First-principles data

Measurements on CsTaN2 (Fd-3m) find a band gap of 2.2 eV (powder, diffuse reflectance). When filled beta-cristobalite-type CsTaN₂ is calculated with HSE06, the theoretical band gap is 3.14 eV. When Tl2O2FI [Pmm2] is calculated with HSE06+D3(BJ), the volume is 19.3 Å³ per atom. We ran PBEsol on Sc2C [R-3m] and found that its bulk modulus is 83 GPa. We ran HSE06 on RbZnP [P4/nmm] and found that its theoretical band gap is 0.83 eV.